{"compound": "lakargiite (CaZrO3)", "method": "DFT-HSE06", "calculated bandgap energy [eV]": 5.68}
{"compound": "NbMoRuNi", "space_group": "F-43m", "method": "WC", "calculated bandgap energy [eV]": 0.00}
{"compound": "AgAlSe2", "space_group": "Amm2", "method": "LDA (VWN)", "calculated bandgap energy [eV]": 0.00, "lab value": "AgAlSe2 (chalcopyrite, I-42d): band gap = 2.55 eV"}
{"compound": "Ba2IrCuAl4", "space_group": "Amm2", "system": "-1.2% biaxial strain in the (100) plane", "method": "DFT-PBEsol", "calculated bandgap energy [eV]": 0.00}
{"compound": "C20H20F6O4PS12", "space_group": "P-1", "system": "-0.75% uniaxial strain along [010]", "method": "r2SCAN+D3(BJ)", "calculated bandgap energy [eV]": 0.00}
{"compound": "Mn2NiMoO6", "space_group": "R3", "method": "SOGGA11", "calculated bandgap energy [eV]": 0.00}
{"compound": "CdZn4O5", "space_group": "I4/mmm", "system": "+2% biaxial strain in the (001) plane", "method": "DFT-HSE06", "calculated bandgap energy [eV]": 1.64}
{"compound": "Sc3GaO", "space_group": "Pmmm", "method": "HISS", "calculated bandgap energy [eV]": 0.00}
{"compound": "TiV2N", "space_group": "P4/nmm", "method": "DFT-PBEsol", "calculated bandgap energy [eV]": 0.00}
{"compound": "Ag2Zn5Al", "space_group": "Pbam", "system": "+2% biaxial strain in the (010) plane", "method": "DFT-r2SCAN", "calculated bandgap energy [eV]": 0.00}
{"compound": "Li3VO4", "space_group": "I4/mmm", "method": "M11", "calculated bandgap energy [eV]": 6.70, "lab value": "Li3VO4 (Pmn21): optical gap = 3.87 eV (single crystal, UV-visible transmission edge)"}
{"compound": "Zr3CrAl2C2", "space_group": "P3m1", "system": "on the lattice of Ta3CrAl2C2", "method": "HSEsol", "calculated bandgap energy [eV]": 0.00}
{"compound": "Ba2SrWO6", "space_group": "C2/m", "system": "+2.25% biaxial strain in the (010) plane", "method": "MGGAC", "calculated bandgap energy [eV]": 3.49}
{"compound": "Hf3SSe2Te3", "space_group": "P3m1", "method": "TPSS", "calculated bandgap energy [eV]": 0.00}
{"compound": "KAsSe3", "space_group": "Immm", "method": "DFT-HSE06", "calculated bandgap energy [eV]": 1.12}
{"compound": "TiCu3", "space_group": "Pm-3m", "method": "HISS", "calculated bandgap energy [eV]": 0.00}
{"compound": "CoPt2Cu3", "space_group": "Pmmm", "system": "+1.5% biaxial strain in the (001) plane", "method": "WC", "calculated bandgap energy [eV]": 0.00}
{"compound": "Ni3Cu2Ga", "space_group": "Cmmm", "method": "MS2", "calculated bandgap energy [eV]": 0.00}
{"compound": "Ba3SrTaNbO9", "space_group": "P3m1", "system": "+1% biaxial strain in the (0001) plane", "method": "evGW@r2SCAN", "calculated bandgap energy [eV]": 5.47}
{"compound": "Ba2Mg2SiGe", "space_group": "Pmc21", "method": "DFT-HSE06", "calculated bandgap energy [eV]": 0.39}
{"compound": "NbRu2Al", "space_group": "P4/mmm", "system": "P4/mmm order with 33% unlike pairs", "method": "DFT-r2SCAN", "calculated bandgap energy [eV]": 0.00}
{"compound": "Sc3Ga2Al3P8", "space_group": "Cmm2", "method": "PBEsol0", "calculated bandgap energy [eV]": 2.28}
{"compound": "Ni7Co", "space_group": "R-3m", "method": "DFT-HSE06", "calculated bandgap energy [eV]": 0.00}
{"compound": "MnCo4Pt", "space_group": "P2/m", "method": "N12", "calculated bandgap energy [eV]": 0.00}
{"compound": "NbCoSe2", "space_group": "P-4m2", "system": "+3.6% biaxial strain in the (001) plane", "method": "r2SCAN+rVV10", "calculated bandgap energy [eV]": 0.00}
{"compound": "Cd2Ru3O8", "space_group": "C2/m", "method": "DFT-HSE06", "remark": "doubtful", "calculated bandgap energy [eV]": 0.63}
{"compound": "V2OH2F2", "space_group": "C2/c", "system": "+1.2% shear strain between [010] and [001]", "method": "DFT-HSE06", "calculated bandgap energy [eV]": 2.78}
{"compound": "La4PtO8", "space_group": "Cmmm", "system": "at 3 GPa", "method": "DFT-HSE06", "calculated bandgap energy [eV]": 3.23}
{"compound": "Ni3Ag6InSb", "space_group": "Cm", "method": "DFT-HSE06", "calculated bandgap energy [eV]": 0.00}
{"compound": "WAu4", "space_group": "I4/m", "system": "-2% uniaxial strain along [100]", "method": "DFT-PBEsol", "calculated bandgap energy [eV]": 0.00}
{"compound": "Xe", "space_group": "Im-3m", "method": "evGW@r2SCAN", "calculated bandgap energy [eV]": 10.64, "lab value": "Xe (solid, Fm-3m): band gap = 9.3 eV (55 K)"}
{"compound": "CuCPS", "space_group": "Cm", "method": "DFT-r2SCAN", "remark": "doubtful: the gap is so narrow that the bands may be crossed or inverted", "calculated bandgap energy [eV]": 0.02}